First-principles data

[r2SCAN + SOC] Ta-V-Ir compound TaVIr2 (space group P4/mmm): μ_orb of V (spins ∥ c) = 0.059 μ_B, orbital moment of V for a-axis magnetisation = 0.022 μ_B
[r2SCAN+rVV10 shifted to the HSE06 gap] C14H11Cl2NO (space group Cc): RI (long-wavelength limit) = 1.80, ion-clamped dielectric constant = 3.24, index of refraction n for 589 nm light = 1.85, Δn (long-wavelength limit) = 0.149, birefringence at a wavelength of 589 nm = 0.172, Abbe value = 23
[r2SCAN+rVV10] Ba3Hf2Se7 (barium hafnium selenide) (space group I4/mmm): VB1–VB2 splitting = 0.04 eV
[r2SCAN+rVV10] CuAlGeTe4 (space group I-4): VB1–VB2 splitting = 0.00 eV
[r2SCAN] V-Pd compound VPd (space group P4/mmm): d ln μ/d ln V of the magnetic moment μ = 2.89, bulk modulus = 144 GPa
[HSE06] Ba2SeS (space group Pmmn): calculated E_g (direct) = 2.89 eV, calculated electronic band gap E_g with SOC included = 2.79 eV
[r2SCAN] Rh-Ir-Zn compound Rh4IrZn (space group Pmmm): DOS at E_F with SOC = 1.21 per eV per atom, cohesive energy E_c including the spin-orbit interaction = 4.91 eV per atom
[r2SCAN+rVV10] In2PaCl6 (indium protactinium chloride) (space group P2_1/c): shortest Pa–Cl bond length = 2.64 angstrom, shortest In–Cl bond length = 3.17 angstrom
[r2SCAN] Mn4GeS8 (space group F222): CB effective mass m_n* within the layers = 0.70 m₀, density-of-states mass of conduction electrons = 1.5 m₀, N_c at 300 K = 4.6e+19 per cm³, splitting between the lowest CB and the next like-spin CB = 0.03 eV, hole eff. mass = 2.0 m₀, in-plane hole mass = 3.9 m₀
[r2SCAN] Cs3CaGe2Br9 (space group P-3m1): bandgap (r2SCAN, SOC not included) = 2.40 eV
[r2SCAN+rVV10] Ba3Pd2Sb3 (barium palladium antimonide) (space group Cmcm): optical reflectivity R at 450 nm = 35 %, optical reflectivity R at 550 nm = 40 %, optical reflectivity R at 633 nm = 40 %, optical reflectivity R at 650 nm = 41 %
[r2SCAN+U] AcNiF6 (actinium nickel fluoride) (space group C2/m): V/N = 12.6 Å^3/atom
[r2SCAN] CaIr4B4 (calcium iridium boride) (space group P4_2/n): 5d-projected electron count per Ir site in the occupied bands = 7.9, E_F-referenced center of mass of the occupied Ir 5d partial DOS = -4.04 eV, 2p-projected electron count per B site in the occupied bands = 2.6, E_F-referenced center of mass of the occupied B 2p partial DOS = -5.29 eV
[r2SCAN] Zr-Ta-Nb compound ZrTa2Nb3 (space group P4/mmm) (remark: metallic, and in good metals electrons carry most of the heat): PBEsol Wiedemann-Franz electronic thermal conductivity κ_el at 300 K = 18 W/(m K), bulk modulus divided by modulus of rigidity = 4.07, longitudinal acoustic velocity = 4.38 km s⁻¹, shear wave velocity = 1.88 km s⁻¹, average sound speed v_avg = 2.13 km s⁻¹, Debye temperature (Θ_D) = 238 K, κ_min = 0.64 W/(m K)
[r2SCAN] Sr-Sc-Pt compound SrSc4Pt5 (space group P4/mmm): intraband plasma frequency = 5.30 eV, root-mean-square Fermi velocity = 6.39 ×10⁵ m/s, ρ·λ = 12.1 ×10⁻¹⁶ Ω m², minimum plasma energy ħω_p = 2.57 eV, maximum plasma frequency = 6.23 eV, ρ_0λ along the best axis = 9.19 ×10⁻¹⁶ Ω m²
[r2SCAN] Ti3Ni2Pd2As4 (titanium nickel palladium arsenide) (space group Pm): incompressibility = 145 GPa
[r2SCAN] VZnAl2 (space group I-4m2): shortest V–Al bond length = 2.62 angstrom, shortest Zn–Al bond length = 2.62 angstrom
[r2SCAN+U] NiU3O10 (nickel uranium oxide) (space group P-1): mean atoms-in-molecules (AIM) basin volume for Ni = 9.0 Å^3, mean atoms-in-molecules (AIM) basin volume for U = 14.6 Å^3, mean atoms-in-molecules (AIM) basin volume for O = 14.9 Å^3
[r2SCAN] Rh3CuZn2 (space group Cmmm): shortest Rh–Cu bond length = 2.56 angstrom, shortest Rh–Zn bond length = 2.57 angstrom
[r2SCAN+U] Ba4ScPu3O12 (barium scandium plutonium oxide) (space group C2/m): 5f-projected electron count per Pu site in the occupied bands = 4.8, occupied Pu 5f band centre relative to the VBM = -1.56 eV, 2p-projected electron count per O site in the occupied bands = 4.9, occupied O 2p band centre relative to the VBM = -2.74 eV
[r2SCAN+rVV10] PdTh2Se4 (space group Fdd2): 4d-projected electron count per Pd site in the occupied bands = 9.2, occupied Pd 4d band centre relative to the VBM = -2.01 eV, 6d-projected electron count per Th site in the occupied bands = 2.3, 5f-projected electron count per Th site in the occupied bands = 0.6, occupied Th 5f band centre relative to the VBM = -1.91 eV, 4p-projected electron count per Se site in the occupied bands = 4.4
[r2SCAN] ScZrPd2 (space group Cmcm): mean atoms-in-molecules (AIM) basin volume for Sc = 10.7 Å^3, mean atoms-in-molecules (AIM) basin volume for Zr = 14.9 Å^3, mean atoms-in-molecules (AIM) basin volume for Pd = 24.1 Å^3
[r2SCAN] Ba-Mg-Zn compound BaMgZn (space group P2_1/c): 5p-projected electron count per Ba site in the occupied bands = 6.0, E_F-referenced center of mass of the occupied Ba 5p partial DOS = -14.16 eV, 3d-projected electron count per Zn site in the occupied bands = 10, E_F-referenced center of mass of the occupied Zn 3d partial DOS = -7.26 eV
[r2SCAN+U+rVV10] Cs2LiMoBr6 (cesium lithium molybdenum bromide) (space group Fm-3m): maximum sphere-projected spin moment = 2.32 μ_B
[r2SCAN] K2Sn(OH)6 (space group R-3): ⟨q_Bader⟩(K) = 0.87 e, ⟨q_Bader⟩(Sn) = 2.58 e, ⟨q_Bader⟩(O) = -1.31 e, ⟨q_Bader⟩(H) = 0.59 e
[r2SCAN] Mg-Zr-Mn compound MgZr2Mn (space group P4/mmm): imaginary part of the dielectric constant due to interband transitions at 3 eV = 11, imaginary part of the dielectric constant due to interband transitions at 5 eV = 6.9
[r2SCAN] Pt-Au-In compound Pt2AuIn4 (space group R-3m): intraband plasma frequency = 6.38 eV, root-mean-square Fermi velocity = 9.12 ×10⁵ m/s, ρ·λ = 11.7 ×10⁻¹⁶ Ω m², minimum plasma energy ħω_p = 5.52 eV, maximum plasma frequency = 6.77 eV, ρ_0λ along the best axis = 10.9 ×10⁻¹⁶ Ω m²
[r2SCAN] Tl2Cd3F8 (thallium cadmium fluoride) (space group C2/m): mean atoms-in-molecules (AIM) basin volume for Tl = 32.2 Å^3, mean atoms-in-molecules (AIM) basin volume for Cd = 14.9 Å^3, mean atoms-in-molecules (AIM) basin volume for F = 16.4 Å^3
[r2SCAN] Y-Pd-Pt compound YPd4Pt (space group C2/m): unscreened plasma energy of the conduction electrons = 4.40 eV, lowest principal unscreened plasma frequency = 3.79 eV, lowest plasmon energy ħω_pl = 9.69 eV, −ε_1/ε_2 at 633 nm = 0.17, fraction of incident sunlight absorbed by an opaque specimen = 39 %, T_vis of a 10 nm film = 22 %
[r2SCAN] C-type Tb2O3: shear modulus of elasticity = 65.0 GPa, modulus of elasticity in tension = 171 GPa, Poisson ratio (ν) = 0.31, ρ_calc = 7.99 g cm⁻³, bulk modulus = 153 GPa, universal anisotropy = 0.12 [experiment: density 7.934 g/cm³ (cubic), bulk modulus 148 GPa (C-type cubic bixbyite, powder, 300 K, high-pressure XRD)]
[r2SCAN] AuSiF6 (space group P-1): stiffness matrix element C24 = -5.2 GPa, stiffness matrix element C25 = 6.9 GPa, stiffness matrix element C26 = -0.4 GPa, stiffness matrix element C34 = 13.3 GPa, stiffness matrix element C35 = -3.1 GPa, stiffness matrix element C36 = 0.4 GPa
[r2SCAN+rVV10] Cm2TeS2 (space group P-3m1): separation of the two highest valence bands in the VBM spin channel = 0.20 eV